With WC, we obtain for hexagonal diamond elemental silicon ((101̄0)-plane biaxial strain: -1.5%) (remark: doubtful: the gap is so narrow that the bands may be crossed or inverted) a calculated direct band gap of 0.752 eV. As measured, unstrained Si (diamond, Fd-3m) has a smallest direct gap of 3.4 eV (approximate).
Calculations on nickel trialuminide (NiAl₃) in R3̄m with r²SCAN+rVV10 yield a density of states N(E) averaged over approximately EF ± 0.2 eV of 0.285 states/eV per atom and a mean Fermi velocity ⟨vF⟩ of 7.032 10⁵ m/s.
With DFT-LDA, we obtain for zinc-blende ZnS in F4̄3m ((001)-plane biaxial strain: +0.8%) a hole effective mass mh* harmonically averaged over directions of 0.335 m₀, an elastic strain energy of 0.749 meV/atom and an average in-plane stress (σxx + σyy)/2 (tensile > 0) of 0.796 GPa. Experimentally, unstrained ZnS (zincblende, F-43m) has a hole mass of 0.59 m_e (300 K).
With LAK, we obtain for zinc telluride (ZnTe) (at 1 gigapascals) an average volume per atom of 29.6 A^3/atom. As measured, ZnTe (F-43m) at ambient pressure has a volume of 28.22 Å³/atom (diffraction).
With PET-OMAD-S (machine-learned potential), we obtain for δ-titanium(II) hydride a lowest zone-center optical phonon frequency (negative if imaginary) of 1183 1/cm.
With GGA-PBEsol, we obtain for inverse perovskite barium lithium fluoride (uniaxial strain ∥ [001]: +3%, transverse dimensions constant) an elastic strain energy of 3.658 meV/atom and an axial stress under uniaxial loading (tensile positive) of 3.803 GPa.
With GGA-PBEsol, we obtain for half-Heusler ScNiSb (at 7.5 gigapascals) a calculated band-gap energy of 0.28 eV. Experiment gives ScNiSb (F-43m) at ambient pressure a band gap of 0.38 eV (Arrhenius fit of resistivity).
With SevenNet-l3i5 (machine-learned potential), we obtain for cubic boron monophosphide ([110], [001] shear strain component = +3.38%) an elastic strain energy of 2.910 meV/atom and a shearing stress (τ) of 2.387 GPa.
With r²SCAN, we obtain for B1 rubidium chloride a calculated band-gap energy of 5.55 eV. Experiment gives it a band gap of 8.2 eV (rocksalt, 80 K, direct, Γ15(3/2)-Γ1 interband threshold, optical absorption).
Calculations on φ-AgIn₂ (at 4 gigapascals) with PET-OMAD-S (machine-learned potential) yield an average volume per atom of 20.6 A^3/atom. Experiment gives AgIn2 (I4/mcm) at ambient pressure a volume of 22.17 Å³/atom (diffraction).
Calculations on NaCl-type caesium fluoride with optB88-vdW yield an average volume per atom of 27.7 A^3/atom. As measured, it has a volume of 27.11 Å³/atom (diffraction).
Calculations on 2H-carborundum in P6₃mc (under uniaxial strain of -2.4% in the [0001] direction) with GGA-PBEsol yield a unit cell dimension a of 3.085 Å, a lattice parameter c of 4.929 Å, a density of 3.277 g/cc, an average distance from each atom to its closest neighbor of 1.869 Å, a shortest center-to-vertex distance in the C coordination polyhedron of 1.869 Å and a longest C–X distance (X = first-shell neighbor) of 1.878 Å. Experimentally, unstrained SiC (2H wurtzite, P63mc) has a density of 3.2 g/cm³ (single crystal, X-ray density, X-ray diffraction). Experimentally, unstrained SiC (2H, P63mc) has a = 3.08 Å (approximate value).
Calculations on Ru2Al3 in I4/mmm with GGA-PBEsol yield a density of 6.981 g/cc, an average distance from each atom to its closest neighbor of 2.536 Å, a unit cell dimension a of 3.075 Å, a lattice parameter c of 14.25 Å and an avg. NN distance at the Ru site (10 neighbors) of 2.649 Å.
Calculations on indium monoiodide (InI) in Cmcm (at 3 gigapascals) with GGA-PBEsol yield a speed of sound (shear waves, polycrystal) of 1.567 km s⁻¹ and a Debye temperature derived from elastic moduli of 165.8 K.
With revTPSS, we obtain for ordered AlP₀.₅Sb₀.₅ in P4̄m2 an average volume per atom of 24.7 A^3/atom.
Calculations on burnt lime (CaO) (at 12 gigapascals) with DFT-LDA yield an average volume per atom of 12.1 A^3/atom. In experiments on CaO (Fm-3m) at ambient pressure, the volume is 13.92 Å³/atom (300 K, diffraction).